First-principles data

crystal & symmetry & system & theory & remark & theoretical energy band gap [eV] & experiment \\
\hline
PdPt3Ni4Si8 & Pm & - & SCAN & - & 0.00 & - \\
trigonal ordered W$_{0.5}$Mo$_{0.5}$S$_{1.5}$Se$_{0.5}$ & P3m1 & biaxially strained by +3% in the (0001) plane & DFT (PBEsol) & - & 0.46 & - \\
RuCo3 & R-3m & -3% biaxial strain in the (0001) plane, other dimensions held & DFT (PBEsol) & - & 0.00 & - \\
cubic Cl$_{6}$Cs$_{2}$Pt & Fm$\bar{3}$m & uniaxial [001] strain of +1.5%, laterally clamped & AM05 & - & 1.96 & unstrained Cl6Cs2Pt (Fm-3m): optical gap = 2.16 eV (powder) \\
hexagonal GeSb$_{4}$Te$_{7}$ & P$\bar{3}$m1 & - & PBE0@PBE & doubtful: the step to a band edge, which was taken from another method's bands, may not hold here & 0.72 & GeSb4Te7 (amorphous): optical gap = 0.5 eV (film, optical transmission) \\
trigonal ordered Mg$_{0.25}$Zn$_{0.75}$O & P3m1 & - & HSE06@PBE & - & 3.09 & Mg0.25Zn0.75O (alloy, P63mc): band gap = 3.83 eV (film, optical absorption) \\
wurtzite ZnO & P63mc & - & PBE+D4 & - & 0.75 & band gap = 3.4 eV \\
rock salt NSc & Fm$\bar{3}$m & sheared by +1.5% between the [001] and [110] axes & hybrid DFT (HSE06) & - & 0.88 & unstrained NSc (Fm-3m): band gap = 0.9 eV \\
CaCu5-type Cu$_{5}$Gd & - & ε_[11$\bar{2}$0] = +2%, uniaxial & DFT (PBEsol) & - & 0.00 & - \\
orthorhombic ordered SnS$_{0.75}$Se$_{0.25}$ & Imm2 & ε_[100] = -1%, uniaxial & mBJ & - & 0.56 & SnS0.75Se0.25 (alloy, orthorhombic, Pnma): smallest direct gap = 1.2 eV (film, UV-Vis transmission) \\
monoclinic AlAuMn$_{3}$O$_{8}$ & Cm & - & vdW-DF-cx & doubtful: so small a gap may close between the k-points & 0.04 & - \\
orthorhombic ordered Ge$_{0.25}$Si$_{0.75}$O$_{2}$ & Cmmm & biaxially strained by -1.5% in the (010) plane & HSE06@PBE & - & 5.93 & - \\